- InGaS2 [P63mc, no. 186], Si at the Ga position (Si(Ga)), under +1.5% of biaxial strain in the (0001) plane, 12.5% Si: PBE+D3(BJ) calculated widest gap in the density of states around EF 0.498 eV, calculated HOMO-LUMO gap 0.000 eV
- YCu3Te3 [R-3, no. 148], neutral missing Cu atom (v(Cu)), 28-atom cell: PBE calculated widest gap in the density of states around EF 0.521 eV, calculated HOMO-LUMO gap 0.000 eV [expt.: undoped YCu3Te3 (trigonal, P-3): band gap 0.72 eV (thermal gap from conductivity)]
- yttrium tantalate [P21, no. 4], N at the O position (N(O)) (next to 3 O, 2 Ta and 2 Y), 1 in 16: optB86b-vdW calculated widest gap in the density of states around EF 2.200 eV, calculated HOMO-LUMO gap 0.668 eV [expt.: undoped YTaO4 (P2/c): band gap 5.1 eV (powder, absorption edge and luminescence excitation)]
- Cs4CdAsP [R3m, no. 160]: HSEsol calculated widest gap in the density of states around EF 1.248 eV, calculated HOMO-LUMO gap 1.248 eV
- BaSr2P2O8 [R-3m, no. 166]: PBE calculated widest gap in the density of states around EF 5.289 eV, calculated HOMO-LUMO gap 5.289 eV
- α-quartz silica [P3221, no. 154]: PBE calculated widest gap in the density of states around EF 5.844 eV, calculated HOMO-LUMO gap 5.844 eV [expt.: band gap 8.9 eV (hexagonal, direct)]
- Y2Sc2AlN5 [Cm, no. 8], neutral Al on the Y site (Al(Y)) (site 1 of 2), 30-atom cell: PBE calculated widest gap in the density of states around EF 0.654 eV, calculated HOMO-LUMO gap 0.654 eV
- WMoSe2Te2 [P-6m2, no. 187], under -0.75% of biaxial strain in the (0001) plane (on the ordered crystal's own axes): HSE03 calculated widest gap in the density of states around EF 0.706 eV, calculated HOMO-LUMO gap 0.706 eV
- ZrSe2 [P21/c]: GFN1-xTB (tight binding) calculated widest gap in the density of states around EF 0.564 eV, calculated HOMO-LUMO gap 0.564 eV [expt.: ZrSe2 (1T, P-3m1): band gap 1.1 eV]
- W3MoS2Se6 [P3m1, no. 156], neutral S on the Se site (S(Se)) (site 3 of 6), 36-atom cell: HSE06@PBE calculated widest gap in the density of states around EF 1.015 eV, calculated HOMO-LUMO gap 1.015 eV
- thortveitite-type scandium disilicate, Al at the Si position (Al(Si)), 1 in 6: PBE calculated widest gap in the density of states around EF 3.946 eV, calculated HOMO-LUMO gap 0.376 eV
- 2H-silver gallium oxide: rSCAN calculated widest gap in the density of states around EF 0.944 eV, calculated HOMO-LUMO gap 0.944 eV [expt.: AgGaO2 (β, cristobalite type): band gap 2.18 eV]
- mullite-type Bi2Al4O9, neutral missing O atom (v(O)) (site 3 of 4), 30-atom cell: PBEsol calculated widest gap in the density of states around EF 1.500 eV, calculated HOMO-LUMO gap 1.500 eV
- In4P3Sb [I-42m, no. 121], neutral H at an interstitial site (H(i)), 32-atom cell: PBEsol calculated widest gap in the density of states around EF 0.220 eV, calculated HOMO-LUMO gap 0.000 eV
- silicon carbide [I-4m2, no. 119], under -1.2% of biaxial strain in the (001) plane: GFN1-xTB (tight binding) calculated widest gap in the density of states around EF 1.718 eV, calculated HOMO-LUMO gap 1.718 eV [expt.: unstrained SiC (6H, P63mc): band gap 2.86 eV (300 K)]
- BiSbSeTe2, Cl at the Se position (Cl(Se)) in a sheet, 1 in 4: PW91 calculated widest gap in the density of states around EF 0.536 eV, calculated HOMO-LUMO gap 0.000 eV